Simulation summary

Ti-Ir-Bi compound Ti6IrBi in #200, +1% biaxial strain in the (001) plane by vdW-DF → electronic DOS in a window of about ±0.2 eV centered on the Fermi energy 1.149 states/eV per atom
Zr2PtSi2 (zirconium platinum silicide) in #127 by rSCAN → electronic DOS in a window of about ±0.2 eV centered on the Fermi energy 0.434 states/eV per atom
TiPb2S3Se3 in P3m1, on the lattice of TiSn2S3Se3 by vdW-DF-cx → electronic DOS in a window of about ±0.2 eV centered on the Fermi energy 0.267 states/eV per atom
Y2Ta2GeSi in P4mm by HSE06 → electronic DOS in a window of about ±0.2 eV centered on the Fermi energy 0.827 states/eV per atom
Zr-Ti-Al compound Zr2Ti3Al in #166 by PBEsol → electronic DOS in a window of about ±0.2 eV centered on the Fermi energy 1.646 states/eV per atom, Voigt–Reuss–Hill shear modulus 38.00 GPa, E_VRH 102.2 GPa, elastic stiffness constant C11 149.0 GPa, elastic stiffness constant C12 96.47 GPa, elastic stiffness constant C13 74.72 GPa
Cu2Si (copper silicide) in #63 by N12 → electronic DOS in a window of about ±0.2 eV centered on the Fermi energy 0.228 states/eV per atom, energy difference ΔE with respect to the P-62m phase 11.25 meV per atom
L12 Pt3Al, +1.6% biaxial strain in the (110) plane by r2SCAN → electronic DOS in a window of about ±0.2 eV centered on the Fermi energy 0.665 states/eV per atom, average band velocity magnitude at EF 3.986 10⁵ m/s, strain-induced change in total energy 9.726 meV per atom, average of the two in-plane principal stresses (tension taken as positive) 6.481 GPa
TbRu2B2 in I4/mmm by r2SCAN → electronic DOS in a window of about ±0.2 eV centered on the Fermi energy 1.219 states/eV per atom, DOS spin polarization near EF -65.98 %, maximum local spin moment 5.817 μB
TiTaInC (titanium tantalum indium carbide) in #186, on the lattice of TiVInC by PBEsol → electronic DOS in a window of about ±0.2 eV centered on the Fermi energy 0.303 states/eV per atom
NbSiAs in #129, -1% biaxial strain in the (110) plane by LDA → electronic DOS in a window of about ±0.2 eV centered on the Fermi energy 0.203 states/eV per atom
C3Si7 in #44 by HSE06 → electronic DOS in a window of about ±0.2 eV centered on the Fermi energy 0.117 states/eV per atom
Pd-Al compound PdAl2 in #225 by LAK → electronic DOS in a window of about ±0.2 eV centered on the Fermi energy 0.372 states/eV per atom, average band velocity magnitude at EF 11.07 10⁵ m/s
niobium disulphide (NbS2) in #166, -0.5% biaxial strain in the (0001) plane by GFN1-xTB (tight binding) → electronic DOS in a window of about ±0.2 eV centered on the Fermi energy 1.064 states/eV per atom, average band velocity magnitude at EF 2.021 10⁵ m/s, strain-induced change in total energy 0.099 meV per atom, average of the two in-plane principal stresses (tension taken as positive) -0.477 GPa
W5MoSi2 (tungsten molybdenum silicide) in #115, on the lattice of V5MoSi2 by PBEsol → electronic DOS in a window of about ±0.2 eV centered on the Fermi energy 0.369 states/eV per atom
Ca-Rh-Pt compound Ca2RhPt3 in #166, +2.25% shear strain between [1-100] and [0001] by MS-B86bl → electronic DOS in a window of about ±0.2 eV centered on the Fermi energy 0.417 states/eV per atom, strain-induced change in total energy 2.006 meV per atom, shear stress 1.548 GPa
LaSc2In3 in P4/mmm, on the lattice of LaY2In3 by r2SCAN → electronic DOS in a window of about ±0.2 eV centered on the Fermi energy 0.678 states/eV per atom
La2GaAl2Ge (lanthanum gallium aluminum germanide) in #187, +0.5% biaxial strain in the (0001) plane by HSE06 → electronic DOS in a window of about ±0.2 eV centered on the Fermi energy 0.363 states/eV per atom, strain-induced change in total energy 0.741 meV per atom, average of the two in-plane principal stresses (tension taken as positive) 0.933 GPa
TaPd in P4/nmm by PBEsol+SOC → electronic DOS in a window of about ±0.2 eV centered on the Fermi energy 0.556 states/eV per atom, average band velocity magnitude at EF 4.361 10⁵ m/s
VNbWC3 (vanadium niobium tungsten carbide) in #107 by r2SCAN+SOC → electronic DOS in a window of about ±0.2 eV centered on the Fermi energy 0.459 states/eV per atom
Sc-Co-Pt compound Sc3CoPt2 in #123 by PBEsol → electronic DOS in a window of about ±0.2 eV centered on the Fermi energy 0.509 states/eV per atom, DOS spin polarization near EF 5.81 %, maximum local spin moment 0.710 μB
Rh-Sn compound Rh7Sn in #225 by LDA (VWN) (remark: doubtful) → electronic DOS in a window of about ±0.2 eV centered on the Fermi energy 0.994 states/eV per atom
HfTiIr2Ag2Ga2 in #115 by LDA → electronic DOS in a window of about ±0.2 eV centered on the Fermi energy 0.694 states/eV per atom
Ca2Au2AsSb in #156 by PBEsol → electronic DOS in a window of about ±0.2 eV centered on the Fermi energy 0.071 states/eV per atom, Voigt–Reuss–Hill shear modulus 29.99 GPa, E_VRH 76.63 GPa, elastic stiffness constant C11 144.8 GPa, elastic stiffness constant C12 82.45 GPa, elastic stiffness constant C13 33.15 GPa
Mg-Rh-Cd compound Mg3RhCd2 in #123, on the lattice of Mg3RhAg2 by PBEsol → electronic DOS in a window of about ±0.2 eV centered on the Fermi energy 0.305 states/eV per atom
La-Ag-Ni-Zn compound LaAgNiZn in #160 by vdW-DF3-opt1 → electronic DOS in a window of about ±0.2 eV centered on the Fermi energy 0.618 states/eV per atom, average band velocity magnitude at EF 4.471 10⁵ m/s
La-Cu-Al compound LaCu2Al3 in #191 by r2SCAN+rVV10 → electronic DOS in a window of about ±0.2 eV centered on the Fermi energy 0.275 states/eV per atom
Nb3C (niobium carbide) in #63 by r2SCAN+D3(BJ)-ATM → electronic DOS in a window of about ±0.2 eV centered on the Fermi energy 0.440 states/eV per atom
CuAuAgIn in P42/mmc by PBEsol → electronic DOS in a window of about ±0.2 eV centered on the Fermi energy 0.291 states/eV per atom
Ti-Ir-Ag compound Ti4IrAg in #123 by PBEsol+SOC → electronic DOS in a window of about ±0.2 eV centered on the Fermi energy 0.549 states/eV per atom
YInSc2Te2 in P4mm, +1.6% biaxial strain in the (001) plane, other dimensions held by WC → electronic DOS in a window of about ±0.2 eV centered on the Fermi energy 0.998 states/eV per atom
Hf-Zn-Ga compound Hf2ZnGa5 in #65 by LDA → electronic DOS in a window of about ±0.2 eV centered on the Fermi energy 0.418 states/eV per atom
tetragonal Fe2B in I4/mcm, at 8 GPa by v2-sregTM → electronic DOS in a window of about ±0.2 eV centered on the Fermi energy 0.600 states/eV per atom, DOS spin polarization near EF -14.58 %, maximum local spin moment 2.074 μB [measured: Fe2B (tetragonal CuAl2-type, I4/mcm) at ambient pressure: ordered moment = 1.9 μB (for Fe)]